Computed values

WMoCo2 (P4/mmm) by DFT (PBEsol) -> computed bandgap energy 0.00 eV
Hf₆ZnBi₂ (P6̄2m) by HSEsol -> computed bandgap energy 0.00 eV
TiNi₄Al₅ (P4/mmm) by HSE12 -> computed bandgap energy 0.00 eV
Ta₂Se₃ (P2₁/m), +0.75% biaxial strain in the (100) plane by AM05 -> computed bandgap energy 0.00 eV
Pt₂Ag₅Au₅ (Pmmm), -1% uniaxial strain along [010] by DFT (PBEsol) -> computed bandgap energy 0.00 eV
Ta₂Se (P4/nmm), -1% biaxial strain in the (001) plane by BEEF-vdW -> computed bandgap energy 0.00 eV; vs observed: unstrained Ta2Se (P4/nmm): band gap = 0 eV (a metal, no gap)
Al8P2As4BiSb (I-42m), on the lattice of Ga8P2As4BiSb by r2SCAN meta-GGA -> computed bandgap energy 1.13 eV
Mo₂AlN (P6₃/mmc), +1% biaxial strain in the (11-20) plane by r²SCAN+rVV10 -> computed bandgap energy 0.00 eV
TiPtSe2Te2 (P3m1), +3% uniaxial strain along [1-100] by optB88-vdW -> computed bandgap energy 0.00 eV
Nb₆MoRu (I4/mmm), +2.4% shear strain between [110] and [001] by M11-L -> computed bandgap energy 0.00 eV
TiMo3W2PtIr (Pm) by DFT-LDA -> computed bandgap energy 0.00 eV
strontia (P6₃/mmc), +2% biaxial strain in the (11-20) plane by HSE06 hybrid DFT -> computed bandgap energy 4.40 eV; vs observed: unstrained SrO (Fm-3m): band gap = 5.8 eV
Ni₂AgCuIn₈ (P422) by rVV10 -> computed bandgap energy 0.00 eV
Zn₄SSe₃ (Amm2) by DFT-LDA -> computed bandgap energy 1.14 eV
Mg₂SiS₄ (P3̄m1) by HSE06 hybrid DFT -> computed bandgap energy 3.36 eV
Ti₂Ru₇ (Fmmm), +1% uniaxial strain along [001] by r²SCAN+SOC -> computed bandgap energy 0.00 eV
Mg4HfSiO8 (P3m1) by HSE06 hybrid DFT -> computed bandgap energy 5.97 eV
RuCo₇ (P6̄m2) by r²SCAN+rVV10 -> computed bandgap energy 0.00 eV
RbK2Ag3C6 (C2/m) by HSE12 -> computed bandgap energy 3.85 eV
KSbI₄ (C2/m), -0.75% biaxial strain in the (100) plane by GLLB-SC -> computed bandgap energy 2.59 eV
PbZn₄Se₅ (I4̄m2) by r2SCAN meta-GGA -> computed bandgap energy 1.29 eV
zirconium monosilicide (Cmmm), on the lattice of NbSi by optB88-vdW -> computed bandgap energy 0.00 eV; vs observed: unstrained ZrSi (B27, Pnma): band gap = 0 eV (metallic, no gap)
hexachlorobenzene (perchlorobenzene), -0.5% biaxial strain in the (100) plane by DD-PBE0 -> computed bandgap energy 6.09 eV
TaRu₂Al₅ (I4/mmm), at 6 GPa by HISS+SOC -> computed bandgap energy 0.00 eV